ZrSnS2Te2 (Cm) was studied in r2SCAN+D3(BJ), where its mean bond length at the Te site for 3-fold coordination equals 2.936 Å. CuMnNaSeTe (P3m1) (periodic 1/1 multilayer) was studied in BEEF-vdW (remark: doubtful: the gap is so narrow that the bands may be inverted), where its reciprocal of the direction-averaged inverse hole effective mass equals 0.217 m_0. AuGaS2 (I-42d) was studied in hybrid DFT (HSE06), where its theoretical VBM–CBM gap equals 0.88 eV. Within mBEEF, Pt2B (Pnnm) is found to have a density of states within about 0.4 eV of the Fermi energy of 0.343 states/eV per atom. Within PET-OMat-S (machine-learned potential), TaAlSi (Pmn21) (2 + 2 superlattice) is found to have a formation energy per atom of -0.24 eV per atom. Within MACE-MPA-0 (machine-learned potential), BaTaO3 (Pm-3m) is found to have a formation energy per atom of -3.00 eV per atom. Within DFT (LDA), ordered Zr0.5Ti0.5O2 (I-4m2) (periodic 1/1 multilayer) is found to have a theoretical VBM–CBM gap of 2.23 eV. Experiment gives Zr0.5Ti0.5O2 (alloy, Pbcn) a band gap of 3.65 eV (diffuse reflectance at room temperature). ordered YTa0.5Nb0.5O4 (I-4) (periodic 1/1 multilayer) was studied in DFT-PBEsol, where its median optical excitation energy equals 8.162 eV.